Compound & Space group & System & observed & Method & Remark & Result \\
\hline
(001) NbSeI surface & F$\bar{4}$3m & 10.7 Å film & - & GGA-PBEsol & doubtful: the reference from which the result counts may be unsound & surface energy 0.22 J/m2 \\
ScVO$_{4}$ & C2/c & Y at the Sc position, 1 in 4 & undoped ScVO4 (I41/amd): optical gap 3.49 eV (77 K, lowest band of the luminescence excitation spectrum) & r²SCAN & - & computed widest gap near the Fermi level 2.762 eV; computed gap between filled and empty levels 2.762 eV \\
MgZr$_{2}$In & I4/mmm & - & - & r2SCAN-L & - & density of states within about 0.4 eV of the Fermi level 0.897 states/eV per atom \\
AgAlSSe & I2$_{1}$2$_{1}$2$_{1}$ & Mg at the Al position, 1 in 8 & - & r²SCAN & - & substitution energy 0.71 eV \\
Ti$_{4}$O$_{5}$ & I4/m & - & - & DFT-LDA & - & density of states within about 0.4 eV of the Fermi level 0.502 states/eV per atom \\
(11$\bar{2}$0) RbScHgBr$_{6}$ surface & P312 & 7.1 Å film & - & r²SCAN & - & electron affinity 4.28 eV \\
(110) Sc$_{2}$Ag$_{3}$Ga$_{2}$ surface & Cmmm & 12.0 Å film & - & GGA-PBEsol & doubtful: the differences between the cells may be largely numerical noise or rounding & work function 3.95 eV \\
Sr$_{2}$Ag$_{4}$GaSn$_{3}$ & C222 & Na at the Sr position, 1 in 6 & - & BEEF-vdW & - & substitution energy 1.59 eV \\
Mn2AlO6 & P-31m & - & - & HSE & doubtful: the run may have ended in a false, metastable or unconverged electronic or spin state & computed band gap 0.00 eV \\
ordered Ti$_{2}$PdSi$_{1.5}$Ge$_{0.5}$ & Amm2 & - & - & DFT-LDA & - & energy of formation -0.82 eV/atom \\
(001) V$_{11}$Pt surface & Immm & 18.7 Å film & - & HSEsol & - & computed band gap 0.00 eV \\
ordered Rb$_{0.5}$K$_{1.5}$TeBr$_{4}$I$_{2}$ & Pm & - & - & HSE & - & mean distance from K to its 5 nearest neighbours 3.500 Å; mean distance from Rb to its 5 nearest neighbours 3.598 Å \\